DFT results

In experiments on CdAg2SiS4 (Pmn21), the band gap is 2.56 eV (powder, diffuse reflectance). TASK predicts that wurtz-stannite CdAg2SiS4 has a theoretical band gap of 2.56 eV.
HSE06 gives CrAlMgO4 spinel (Imma) a theoretical band gap of 5.20 eV.
r2SCAN gives Mo2Co21B6 (Fm-3m) a theoretical band gap of 0.00 eV.
r2SCAN predicts that Fe2Ca2N3 (C2/m) has a theoretical band gap of 0.64 eV.
Experimentally, MoCaO4 (I41/a) has a band gap of 3.79 eV (tetragonal scheelite, powder, UV-vis diffuse reflectance). PBE0 gives powellite (MoCaO4) a theoretical band gap of 5.84 eV.
r2SCAN+U gives CrCu6O8 (Fm-3m) a theoretical band gap of 0.74 eV.
r2SCAN predicts that BaWN3 (P21/c) has a theoretical band gap of 1.73 eV.
HSE06 gives NbTiCrSe4 (Cm) a theoretical band gap of 0.00 eV.
HSE06 predicts that Cs2NiF6 (Fm-3m) has a theoretical band gap of 4.61 eV.
DD-r2SCANH with spin-orbit coupling predicts that CuMg2AlSe4 (I-42m) has a theoretical band gap of 3.26 eV.
HSE06 predicts that SnHo2I2 (R-3m) (remark: 4f levels left out) has a theoretical band gap of 0.26 eV.
HSE06 predicts that ZnHg2Se2S (Cmc21) has a theoretical band gap of 0.81 eV.
optB86b-vdW gives chalcopyrite-type BeSiP2 a theoretical band gap of 1.20 eV.
HSE06 predicts that CrLiCsO4 (P21/c) has a theoretical band gap of 4.51 eV.
r2SCANh predicts that Al5Er3O12 (Ia-3d) (remark: 4f levels left out) has a theoretical band gap of 6.22 eV.
G0W0 with spin-orbit coupling predicts that MgCdSn2P4 (I-4) has a theoretical band gap of 1.72 eV.